Ga$_4$Al$_3$As$_6$Bi (I$\bar{4}$m2) | MACE-MPA-0 (machine-learned potential) | mean atomic volume 24.8 Å^3/atom
Nb$_2$CN (R$\bar{3}$m), +0.75% biaxial strain parallel to (10$\bar{1}$0) | PET-OMat-S (machine-learned potential) | E$_{strain}$ 2.052 meV atom⁻¹ | mean in-plane normal stress in the tension-positive convention 3.832 GPa
SnTaPb$_2$O$_6$ (P4/mmm), at 2.5 GPa | r2SCAN+rVV10 | electronic density of states near the Fermi level (within about 0.2 eV) 0.286 states/eV per atom
BN (P$\bar{6}$m2), +1.5% [11$\bar{2}$0] uniaxial strain | rev-vdW-DF2 | mean atomic volume 8.9 Å^3/atom; vs observed: unstrained BN (F-43m): volume 5.91 Å³/atom (diffraction)